Computed values

[DFT-LDA] Al3InSbAs3 [P3m1], +3% biaxial strain in the (10-10) plane: volume = 26 Å³/atom
[HSE] LaKCs2F6 [Fm-3m]: volume = 23 Å³/atom
[HSE] TlCs2Cl3 [Immm]: volume = 40 Å³/atom
[HSE] CrC [Fm-3m]: volume = 9 Å³/atom
[GGA-PBEsol] AlWV [Cmcm]: volume = 14 Å³/atom
[PET-OMAD-S (machine-learned potential)] BeAg2TiS4 [I-42m]: volume = 20 Å³/atom
[LAK] Sn2Hf2O [P4/mmm]: volume = 20 Å³/atom
[r²SCAN+SOC] AlGa2BAs4 [P3m1]: volume = 21 Å³/atom
[HSE] CaZnO2 [R-3m]: volume = 16 Å³/atom
[GGA-PBEsol] Au2ScLuO6 [P2/m]: volume = 13 Å³/atom
[r²SCAN] Cu2ZnSnS3Se [P1], -1% uniaxial strain along [010]: volume = 21 Å³/atom
[SCAN+rVV10] Al4NiSi [P4/mmm]: volume = 16 Å³/atom
[r²SCAN+D3(BJ)-ATM] VAlGe [P4/nmm]: volume = 15 Å³/atom
[PBEsol+SOC] LaAg2Al2 [I4/mmm], at 6 GPa: volume = 20 Å³/atom
[r²SCAN] PbGa2MgN4 [Pmm2]: volume = 13 Å³/atom
[GGA-PBEsol] Cu3Al [I4/mmm]: volume = 12 Å³/atom
[TM] Li2SrGeS2Se2 [C2] (remark: doubtful: the cell isn't fully relaxed): volume = 22 Å³/atom
[GGA-PBEsol] Ga5N3P2 [R-3m]: volume = 12 Å³/atom
[r²SCAN] Cu2YLaO4 [P-6m2], 2 + 2 superlattice: volume = 17 Å³/atom
[MACE-MPA-0 (machine-learned potential)] In2AgAuPd [P3m1]: volume = 21 Å³/atom
[PET-OMat-S (machine-learned potential)] AlFe [Imma]: volume = 12 Å³/atom; vs experimental value: AlFe (Pm-3m): volume = 12.32 Å³/atom (diffraction)
[HSE] Rh10RuFe [C2/m] (remark: not the ground state; doubtful): volume = 14 Å³/atom
[SevenNet-0 (machine-learned potential)] Zr2Pd3Ag [P4mm]: volume = 18 Å³/atom
[GGA-PBEsol] Bi2ZnMg2 [P3m1]: volume = 26 Å³/atom